According to r²SCAN, GaGe2InTe5 in P3m1 (remark: doubtful: it includes the strain energy of another functional's geometry) has a ΔHf of -0.14 eV/atom.
According to GGA-PBEsol, AlMg in R-3m (ε_[1-100] = +1.5%, uniaxial) has an atomic volume of 19.3 Å³ per atom.
According to GGA-PBE, Al8Co3Pt5 in Pmmm has a magnetic moment of 0.15 Bohr magnetons per atom.
At the GGA-PBE level, AuAsO2 in R-3m shows an atomic volume of 14.8 Å³ per atom.
At the vdW-DF2 level, Ba3O9Ti2Zr in Pmm2 (remark: doubtful: it includes the strain energy of another functional's geometry) shows a ΔHf of -3.57 eV/atom.
According to GGA-PBEsol, NaORb in P4/nmm has an a of 4.560 angstrom, a c of 6.422 angstrom, a crystallographic density Dx of 3.095 g cm⁻³ and a nearest-neighbor distance averaged over all atoms of 2.341 angstrom.
At the GGA-PBEsol level, HfNbSi4Ti2 in Pmmm ((100) in-plane biaxial strain of -0.75%) shows an atomic volume of 15.2 Å³ per atom.
At the HSE06@PBE level, ordered Hf0.5Zr0.5GeO4 in P2 shows a computed energy band gap of 5.50 eV.
According to GGA-PBE, Au5Ta6V4 in P42/mnm has an atomic volume of 16.8 Å³ per atom.
According to GGA-PBEsol, Pb2RuSnO6 in C2/m has a Pb-site bond length averaged over the 5 nearest neighbours of 2.541 angstrom.
At the r²SCAN level, c-BP shows a hole effective mass (harmonic mean over directions) of 0.265 m_e.
According to r2SCAN+rVV10, BaK2S2 in P-3m1 (ε_[11-20] = +0.5%, uniaxial) (remark: doubtful) has a hole effective mass (harmonic mean over directions) of 2.554 m_e.
According to revPBE, monoclinic AlNbO4 (ε_[100] = -2.4%, uniaxial) has a computed energy band gap of 3.43 eV.
At the DFT-LDA level, a sheet of ordered Ge0.5Sn0.5Se2 (strained +1.6% along both in-plane axes) shows a computed energy band gap of 0.26 eV.
At the GGA-PBEsol level, Ge6Si5Sn in C2 shows a hole effective mass (harmonic mean over directions) of 0.122 m_e.
At the r²SCAN level, Nb3Te4 in P63/m shows an a of 10.80 angstrom, a c of 3.663 angstrom, a crystallographic density Dx of 7.078 g cm⁻³ and a nearest-neighbor distance averaged over all atoms of 2.804 angstrom. When it is measured, a = 10.671, c = 3.647 Å (X-ray powder diffraction).
According to MACE-MPA-0 (machine-learned potential), ZnHgS2 in P3m1 (remark: without LO-TO splitting) has a highest-frequency Γ mode without LO–TO splitting of 301 cm⁻¹.
According to r²SCAN, CaCdS8Sn6 in P-42m has a ΔHf of -0.42 eV/atom.
At the r²SCAN level, hexagonal close-packed Ru (remark: doubtful) shows a Fermi-surface average of vF of 6.875 10⁵ m/s.
According to GGA-PBE, AlIn2O6Y in R3 (ε_[0001] = -0.8%, uniaxial) has an electron band mass of 0.29 m_e.
At the rSCAN level, TiTaC2 in R-3m shows a density of states N(E) averaged over approximately EF ± 0.2 eV of 0.279 states/eV per atom and a Fermi-surface average of vF of 7.216 10⁵ m/s.
According to DFT-LDA, AuSn4 in Ccce (ε_[001] = -1.2%, uniaxial) has a density of states N(E) averaged over approximately EF ± 0.2 eV of 0.412 states/eV per atom and an applied uniaxial stress (σ > 0 for tension) of -1.213 GPa.
According to r2SCAN+rVV10, O3PbTe in P21/m (ε_[010] = +1%, uniaxial) has an electron band mass of 1.82 m_e.
According to r²SCAN, CuO in P42/mmc (remark: without LO-TO splitting) has a highest-frequency Γ mode without LO–TO splitting of 542 cm⁻¹. Experimentally, CuO (monoclinic tenorite, C2/c) has a highest zone-centre phonon of 633.5 cm⁻¹ (powder, in situ Raman).
At the PBE+U level, As4Gd5Ni9P3 in P-6 shows a magnetic moment of 1.68 Bohr magnetons per atom.
According to PET-OMat-S (machine-learned potential), AlP3Sb2 in Cm has a frequency of the highest optical mode at Γ in the computed cell of 294.8 cm⁻¹.
According to GW (G0W0@PBE), CdF2 in Fm-3m (constrained to the HgF2 lattice) has a computed lowest direct bandgap of 5.368 eV. In experiments on unstrained CdF2 (Fm-3m), the smallest direct gap is 8.4 eV.
At the r²SCAN level, ordered Mo0.25W0.75Te2 in Imm2 (ε_[001] = -2.25%, uniaxial) shows an electron band mass of 0.44 m_e.
At the GGA-PBEsol level, AsClGa2 in Pmn21 (remark: without LO-TO splitting) shows a highest-frequency Γ mode without LO–TO splitting of 291 cm⁻¹.
At the SevenNet-l3i5 (machine-learned potential) level, NbO4Y in I-4m2 shows an atomic volume of 15.3 Å³ per atom. In experiments on NbO4Y (C2/c), the volume is 12.22 Å³/atom (diffraction).
At the r2SCAN+rVV10 level, FeMgO3 in R-3 (+4.5% biaxial (0001) strain at constant perpendicular cell length) shows a density of states N(E) averaged over approximately EF ± 0.2 eV of 0.731 states/eV per atom, a spin polarisation in the vicinity of the Fermi level of 13.08 % and a largest on-site spin moment of 2.630 Bohr magnetons.
According to rev-vdW-DF2, In2PI in P-6m2 (at 1 GPa) has an atomic volume of 35.4 Å³ per atom.